Simulation summary

GaS, sheet, two layers, parallel, S over S by r2SCAN+D3(BJ) => length of lattice vector a 3.573 angstrom, average distance from each atom to its closest neighbor 2.326 angstrom, separation of the outermost nuclei along the surface normal 13.00 angstrom, vertical separation of the two layer centers 8.414 angstrom
SnPbSeTe (space group P4/mmm) by r2SCAN meta-GGA => length of lattice vector a 4.466 angstrom, lattice parameter c 6.278 angstrom, mass per unit volume 7.062 g/cm^3, average distance from each atom to its closest neighbor 3.139 angstrom, mean Te–neighbor distance (6 nearest neighbors) 3.151 angstrom
NbS$_{2}$ (niobium disulphide), two-dimensional crystal, bilayer, 180° twist, S on top of Nb by PBE+D3(BJ) => length of lattice vector a 3.325 angstrom, average distance from each atom to its closest neighbor 2.468 angstrom, separation of the outermost nuclei along the surface normal 8.980 angstrom, vertical separation of the two layer centers 5.872 angstrom
InS (indium monosulfide), two-dimensional crystal, 2L, parallel, top-layer S over bottom-layer In by PBE+D3(BJ) => length of lattice vector a 3.864 angstrom, average distance from each atom to its closest neighbor 2.530 angstrom, separation of the outermost nuclei along the surface normal 13.23 angstrom, vertical separation of the two layer centers 8.056 angstrom
Ti$_{2}$TaAlC$_{2}$ (space group P6$_{3}$/mmc) by GGA-PBEsol => length of lattice vector a 3.090 angstrom, lattice parameter c 18.52 angstrom, mass per unit volume 7.106 g/cm^3, average distance from each atom to its closest neighbor 2.235 angstrom, mean Al–neighbor distance (12 nearest neighbors) 2.972 angstrom
Ni4Si3Ge (space group Pm) by GGA-PBE => length of lattice vector a 5.256 angstrom, b 3.369 angstrom, lattice parameter c 5.695 angstrom, mass per unit volume 6.450 g/cm^3, average distance from each atom to its closest neighbor 2.304 angstrom, conventional unit cell angle β 90.06 deg
2H-copper scandium oxide (space group P6$_{3}$/mmc) by GGA-PBEsol => length of lattice vector a 3.200 angstrom, lattice parameter c 11.30 angstrom, mass per unit volume 4.657 g/cm^3, average distance from each atom to its closest neighbor 1.888 angstrom, mean Sc–neighbor distance (6 nearest neighbors) 2.106 angstrom [lab value: a = 3.215, c = 11.386 Å (290 K, diffraction)]
GaTe, sheet, two layers, turned 180°, Te over a hollow by PBE+D3(BJ) => length of lattice vector a 4.081 angstrom, average distance from each atom to its closest neighbor 2.565 angstrom, separation of the outermost nuclei along the surface normal 13.22 angstrom, vertical separation of the two layer centers 8.213 angstrom
MnFe2Co (space group P-6m2) by GGA-PBE (remark: doubtful) => length of lattice vector a 2.485 angstrom, lattice parameter c 7.992 angstrom, mass per unit volume 8.765 g/cm^3, average distance from each atom to its closest neighbor 2.446 angstrom, mean Mn–neighbor distance (12 nearest neighbors) 2.459 angstrom
ZrSSe, two-dimensional crystal by PBE+D3(BJ) => length of lattice vector a 3.695 angstrom, average distance from each atom to its closest neighbor 2.600 angstrom, separation of the outermost nuclei along the surface normal 3.049 angstrom
Bi2SeTe2, sheet, two layers, parallel, Te over Te by rev-vdW-DF2 => length of lattice vector a 4.325 angstrom, average distance from each atom to its closest neighbor 3.039 angstrom, separation of the outermost nuclei along the surface normal 17.48 angstrom, vertical separation of the two layer centers 10.04 angstrom
CaCl2, sheet, two layers, parallel, Cl over a deeper Cl by PBE+D3(BJ) => length of lattice vector a 4.073 angstrom, average distance from each atom to its closest neighbor 2.742 angstrom, separation of the outermost nuclei along the surface normal 8.595 angstrom, vertical separation of the two layer centers 5.767 angstrom
CuAl$_{2}$S$_{4}$, two-dimensional crystal, 2L, θ = 0°, S aligned over a deeper S atom by PBE+D3(BJ) => length of lattice vector a 3.549 angstrom, average distance from each atom to its closest neighbor 2.262 angstrom, separation of the outermost nuclei along the surface normal 20.93 angstrom, vertical separation of the two layer centers 11.82 angstrom
Ti$_{2}$Te$_{2}$P, two-dimensional crystal, bilayer, 180° twist, Te on top of P by r2SCAN+D3(BJ) => length of lattice vector a 3.621 angstrom, average distance from each atom to its closest neighbor 2.592 angstrom, separation of the outermost nuclei along the surface normal 15.95 angstrom, vertical separation of the two layer centers 9.665 angstrom
ZrS2, sheet, two layers, parallel, S over S by PBE+D3(BJ) => length of lattice vector a 3.637 angstrom, average distance from each atom to its closest neighbor 2.556 angstrom, separation of the outermost nuclei along the surface normal 9.191 angstrom, vertical separation of the two layer centers 6.272 angstrom
Hf$_{2}$CN (space group R$\bar{3}$m) by r2SCAN meta-GGA => length of lattice vector a 3.239 angstrom, lattice parameter c 31.68 angstrom, mass per unit volume 13.26 g/cm^3, average distance from each atom to its closest neighbor 2.261 angstrom, mean Hf–neighbor distance (6 nearest neighbors) 2.289 angstrom
MoSTe, two-dimensional crystal by PBE+D3(BJ) => length of lattice vector a 3.321 angstrom, average distance from each atom to its closest neighbor 2.517 angstrom, separation of the outermost nuclei along the surface normal 3.389 angstrom
ordered In$_{0.5}$Ga$_{0.5}$As (space group P$\bar{4}$m2) by GGA-PBEsol => length of lattice vector a 4.149 angstrom, lattice parameter c 17.68 angstrom, mass per unit volume 5.472 g/cm^3, average distance from each atom to its closest neighbor 2.533 angstrom, mean As–neighbor distance (4 nearest neighbors) 2.546 angstrom
ScVAlAs (space group Pm) by GGA-PBEsol => length of lattice vector a 5.167 angstrom, b 3.725 angstrom, lattice parameter c 6.785 angstrom, mass per unit volume 5.030 g/cm^3, average distance from each atom to its closest neighbor 2.563 angstrom, conventional unit cell angle β 90.00 deg
fcc metallic lithium by r2SCAN meta-GGA => length of lattice vector a 4.381 angstrom, mass per unit volume 0.548 g/cm^3, average distance from each atom to its closest neighbor 3.098 angstrom, mean Li–neighbor distance (12 nearest neighbors) 3.098 angstrom [lab value: a = 4.388 Å (γ, fcc, cold worked, below -201 C), density = 0.5445 g/cm³ (ccp, 78 K)]
PtTe$_{2}$ (platinum ditelluride), two-dimensional crystal, 2L, θ = 0°, Te aligned over a deeper Te atom by PBE+D3(BJ) => length of lattice vector a 4.005 angstrom, average distance from each atom to its closest neighbor 2.691 angstrom, separation of the outermost nuclei along the surface normal 7.977 angstrom, vertical separation of the two layer centers 5.187 angstrom
VFe$_{2}$Al (space group Fm$\bar{3}$m) by GGA-PBEsol => length of lattice vector a 5.637 angstrom, mass per unit volume 7.030 g/cm^3, average distance from each atom to its closest neighbor 2.441 angstrom, mean V–neighbor distance (8 nearest neighbors) 2.441 angstrom [lab value: a = 5.763 Å (powder X-ray diffraction)]
Ca$_{2}$PbSn$_{5}$ (space group Pmmm) by GGA-PBEsol => length of lattice vector a 4.720 angstrom, b 4.722 angstrom, lattice parameter c 9.447 angstrom, mass per unit volume 6.947 g/cm^3, average distance from each atom to its closest neighbor 3.317 angstrom, mean Ca–neighbor distance (12 nearest neighbors) 3.339 angstrom
ordered SnS$_{0.5}$Te$_{0.5}$ (space group R$\bar{3}$m) by GGA-PBEsol => length of lattice vector a 4.264 angstrom, lattice parameter c 20.66 angstrom, mass per unit volume 6.080 g/cm^3, average distance from each atom to its closest neighbor 2.953 angstrom, mean Te–neighbor distance (6 nearest neighbors) 3.119 angstrom
InAlAsBi (space group Pmm2) by GGA-PBEsol => length of lattice vector a 4.337 angstrom, b 4.404 angstrom, lattice parameter c 6.220 angstrom, mass per unit volume 5.950 g/cm^3, average distance from each atom to its closest neighbor 2.609 angstrom, mean Al–neighbor distance (4 nearest neighbors) 2.621 angstrom
BiSbSeTe$_{2}$, two-dimensional crystal, 2L, parallel, top-layer Te over bottom-layer Se by r2SCAN+D3(BJ) => length of lattice vector a 4.240 angstrom, average distance from each atom to its closest neighbor 3.011 angstrom, separation of the outermost nuclei along the surface normal 17.38 angstrom, vertical separation of the two layer centers 10.24 angstrom
AgCuSn (space group I4/mmm) by r2SCAN meta-GGA => length of lattice vector a 4.184 angstrom, lattice parameter c 12.63 angstrom, mass per unit volume 8.715 g/cm^3, average distance from each atom to its closest neighbor 2.712 angstrom, mean Ag–neighbor distance (9 nearest neighbors) 2.827 angstrom
Sn$_{2}$S$_{2}$SeTe (space group Pm) by GGA-PBEsol (remark: doubtful) => length of lattice vector a 6.204 angstrom
In$_{2}$Ga$_{2}$PAs$_{3}$ (space group R3m) by GGA-PBE => length of lattice vector a 4.177 angstrom, lattice parameter c 41.13 angstrom, mass per unit volume 5.008 g/cm^3, average distance from each atom to its closest neighbor 2.521 angstrom, mean Ga–neighbor distance (4 nearest neighbors) 2.513 angstrom
NbMoN$_{2}$ (space group P$\bar{3}$m1) by GGA-PBE => length of lattice vector a 2.896 angstrom, lattice parameter c 5.767 angstrom, mass per unit volume 8.598 g/cm^3, average distance from each atom to its closest neighbor 2.199 angstrom, mean Mo–neighbor distance (6 nearest neighbors) 2.190 angstrom
Mn$_{2}$RhCo (space group Fm$\bar{3}$m) by GGA-PBEsol => length of lattice vector a 5.814 angstrom, mass per unit volume 9.185 g/cm^3, average distance from each atom to its closest neighbor 2.517 angstrom, mean Mn–neighbor distance (8 nearest neighbors) 2.517 angstrom
SnSb2Te4, sheet, two layers, parallel, Te over Te by rVV10 => length of lattice vector a 4.401 angstrom, average distance from each atom to its closest neighbor 3.113 angstrom, separation of the outermost nuclei along the surface normal 26.43 angstrom, vertical separation of the two layer centers 15.12 angstrom